{"formula": "wakefieldite (YVO4)", "xc": "r²SCAN", "average volume per atom [A^3/atom]": 13.3, "experiment": "volume 13.28 Å³/atom (diffraction)"}
{"formula": "BaCo4Pt2", "sg": "P-3", "xc": "r²SCAN", "average volume per atom [A^3/atom]": 17.5}
{"formula": "LaPd6Si3", "sg": "P6_3/m", "xc": "r²SCAN", "average volume per atom [A^3/atom]": 16.6}
{"formula": "KSr2Ni2O6", "sg": "C2/c", "xc": "r²SCANh", "average volume per atom [A^3/atom]": 12.7}
{"formula": "Zn24ScMo7O40", "sg": "P3", "case": "without spin polarization", "xc": "r²SCAN", "average volume per atom [A^3/atom]": 11.9}
{"formula": "WOI2", "sg": "R-3", "xc": "r²SCAN+rVV10", "average volume per atom [A^3/atom]": 28.3}
{"formula": "Na7NbO6", "sg": "P2_13", "xc": "r²SCAN", "average volume per atom [A^3/atom]": 14.6}
{"formula": "Cu2FeGaRh2O7", "sg": "R3m", "xc": "r²SCAN+U", "average volume per atom [A^3/atom]": 11.3}
{"formula": "CoZn", "sg": "P4/nmm", "xc": "r²SCAN", "average volume per atom [A^3/atom]": 12.2}
{"formula": "CoPdGe", "sg": "P4/nmm", "xc": "r²SCAN", "average volume per atom [A^3/atom]": 13.7}
{"formula": "ordered In0.5Ga1.5O3", "sg": "Cm", "xc": "r²SCAN", "average volume per atom [A^3/atom]": 11.7}
{"formula": "Co2Zr2TaN5", "sg": "P2_1/m", "xc": "r²SCAN", "average volume per atom [A^3/atom]": 10.9}
{"formula": "Ni3ZrO5", "sg": "Pc", "xc": "r²SCAN+U", "average volume per atom [A^3/atom]": 10.4}
{"formula": "Zr4TaB2", "sg": "Cmc21", "xc": "r²SCAN", "average volume per atom [A^3/atom]": 16.9}
{"formula": "ZrPdB", "sg": "C2", "xc": "r²SCAN", "average volume per atom [A^3/atom]": 13.6}
{"formula": "InSn2Te", "sg": "P-3m1", "xc": "r²SCAN+rVV10", "average volume per atom [A^3/atom]": 35.8}